First-principles data

r²SCAN+rVV10, corrected for spin-orbit coupling run on VAg2I3O11 [#61] finished: calculated least direct gap = 0.94 eV
HSE06 hybrid DFT run on KTA (KTA) finished: calculated band gap = 5.03 eV [experimental value: optical gap = 3.15 eV (along c, polarized transmission)]